MACE-MPA-0 (machine-learned potential) gives hexagonal VN [#187] (at the lattice parameters of WN) a softest optical mode frequency at q = 0 (negative if unstable) of 288.3 cm-1. DFT-LDA gives trigonal Te a softest optical mode frequency at q = 0 (negative if unstable) of 80.05 cm-1. DFT (PBEsol) gives tetragonal TiHfSr2O6 [#87] a softest optical mode frequency at q = 0 (negative if unstable) of -26.76 cm-1, an average high-frequency dielectric constant of 5.251, a zero-frequency electronic refractive index (directional average) of 2.292 and a n_e − n_o of 0.018. DFT (PBE) predicts that MgCdZnTe3 [P3m1] (+1% biaxial strain in the (0001) plane, other dimensions held) has a softest optical mode frequency at q = 0 (negative if unstable) of 29.81 cm-1. PBE+D3(BJ) predicts that monoclinic In4Te2SeS [#8] has a softest optical mode frequency at q = 0 (negative if unstable) of 34.62 cm-1. r2SCAN meta-GGA predicts that tetragonal AlBP2 [#115] has a softest optical mode frequency at q = 0 (negative if unstable) of 203.3 cm-1. EAM (force field) predicts that hexagonal AuPt [#187] (under biaxial strain of +2.25% in the (0001) plane) (remark: doubtful: it relaxed to a cell whose proportions differ from the given one's by over 8%) has a softest optical mode frequency at q = 0 (negative if unstable) of 72.32 cm-1. PET-MAD-S 1.6 (machine-learned potential) predicts that tetragonal AlIn2P2Sb [#119] has a softest optical mode frequency at q = 0 (negative if unstable) of 46.99 cm-1. PET-MAD-S 1.6 (machine-learned potential) gives cubic LaH2 [#225] (at the lattice parameters of LuH2) a softest optical mode frequency at q = 0 (negative if unstable) of 1329 cm-1. PET-MAD-S 1.6 (machine-learned potential) predicts that cubic CsO4Cl [#216] (under biaxial strain of +2.4% in the (001) plane) has a softest optical mode frequency at q = 0 (negative if unstable) of 44.65 cm-1. SevenNet-0+D3(BJ) (machine-learned potential) gives trigonal Ga2In2SSe3 [#156] (uniaxial strain ε = -2% along [11-20]) a softest optical mode frequency at q = 0 (negative if unstable) of 15.93 cm-1. r2SCAN meta-GGA predicts that SrTiO3 [P4mm] has a softest optical mode frequency at q = 0 (negative if unstable) of -72.41 cm-1, an average high-frequency dielectric constant of 5.601, a zero-frequency electronic refractive index (directional average) of 2.367 and a n_e − n_o of -0.013. In experiments on SrTiO3 (cubic perovskite, Pm-3m), the electronic permittivity is 5.1 (single crystal, ellipsometry) and the refractive index is 2.38 (single crystal, n0). In experiments on SrTiO3 (phase not stated), the size of the birefringence is 0.001 (single crystal, 99% 18O-substituted, ferroelectric, approximate low-temperature maximum, zero field, rotating analyzer). DFT (PBE) predicts that Rb2TaNbO6 [Fm-3m] (on the lattice of K2TaNbO6) has a softest optical mode frequency at q = 0 (negative if unstable) of -154.8 cm-1. DFT (PBEsol) predicts that orthorhombic GaB2N3 [#44] (+1.6% equibiaxial strain in (001), other strain components zero) has a softest optical mode frequency at q = 0 (negative if unstable) of 278.6 cm-1, an average high-frequency dielectric constant of 5.281 and a zero-frequency electronic refractive index (directional average) of 2.298. PET-OMat-S (machine-learned potential) predicts that rhombohedral PbBe3S2Se2 [#160] has a softest optical mode frequency at q = 0 (negative if unstable) of 23.24 cm-1. DFT-LDA predicts that GaSb-I (under uniaxial strain of -2.4% in the [001] direction, other dimensions fixed) has a softest optical mode frequency at q = 0 (negative if unstable) of 233.4 cm-1. optB86b-vdW predicts that galena (PbS) [#225] (under biaxial strain of +0.75% in the (001) plane) has a softest optical mode frequency at q = 0 (negative if unstable) of 56.53 cm-1. PET-MAD-S 1.6 (machine-learned potential) predicts that tetragonal Cu2HfYSi4 [#99] has a softest optical mode frequency at q = 0 (negative if unstable) of 117.1 cm-1. DFT (PBE) gives hexagonal AgRb5Se3 [#189] a softest optical mode frequency at q = 0 (negative if unstable) of 20.00 cm-1. CHGNet 0.3.0 (machine-learned potential) predicts that NiAs-type NbS [#194] (+3% equibiaxial strain in (0001), other strain components zero) has a softest optical mode frequency at q = 0 (negative if unstable) of -148.9 cm-1. PET-OMat-S (machine-learned potential) gives zinc-blende InN (under uniaxial strain of +3% in the [110] direction, other dimensions fixed) a softest optical mode frequency at q = 0 (negative if unstable) of 407.8 cm-1. PET-OMat-S (machine-learned potential) predicts that rhombohedral Ru2ScY4Mg [#166] has a softest optical mode frequency at q = 0 (negative if unstable) of -61.07 cm-1. DFT (PBEsol) gives trigonal Sn2CuAu [#164] (uniaxial strain ε = -2.4% along [0001]) a softest optical mode frequency at q = 0 (negative if unstable) of 80.31 cm-1. DFT (PBE) gives NbMo [Cmmm] a softest optical mode frequency at q = 0 (negative if unstable) of 190.2 cm-1. SevenNet-l3i5 (machine-learned potential) predicts that tetragonal Sr2AsF [#123] (under biaxial strain of -2% in the (001) plane) has a softest optical mode frequency at q = 0 (negative if unstable) of 33.19 cm-1. PET-MAD-S 1.6 (machine-learned potential) predicts that monoclinic W2Nb5TiC4 [#6] has a softest optical mode frequency at q = 0 (negative if unstable) of 92.90 cm-1. DFT (PBE) gives rutile SnO2 [P42/mnm] (+1.5% uniaxial strain along [001], other dimensions held) a softest optical mode frequency at q = 0 (negative if unstable) of 117.9 cm-1. DFT (PBEsol) predicts that tetragonal Au2Na2TeSe [#99] (at p = 0.5 GPa) has a softest optical mode frequency at q = 0 (negative if unstable) of -66.16 cm-1. SevenNet-l3i5 (machine-learned potential) gives monoclinic BiSbTe3 [#9] a softest optical mode frequency at q = 0 (negative if unstable) of 27.27 cm-1. DFT (PBEsol) predicts that hexagonal SiO2 [#180] (under biaxial strain of -1.5% in the (10-10) plane) has a softest optical mode frequency at q = 0 (negative if unstable) of -91.39 cm-1. DFT (PBEsol) predicts that orthorhombic HgCuLiI4 [#16] has a softest optical mode frequency at q = 0 (negative if unstable) of 31.92 cm-1. MACE-MPA-0 (machine-learned potential) gives CdZn2Sn [F-43m] a softest optical mode frequency at q = 0 (negative if unstable) of 67.14 cm-1.